DFT results

Experiment gives CuInS2 (chalcopyrite, I-42d) a band gap of 1.55 eV (single crystal, 4.2 K, photoluminescence).
Task: estimate the hybrid DFT (HSE06) result for CuAu-ordered CuInS2 (P-4m2, #115).
Answer: theoretical VBM–CBM gap 1.20 eV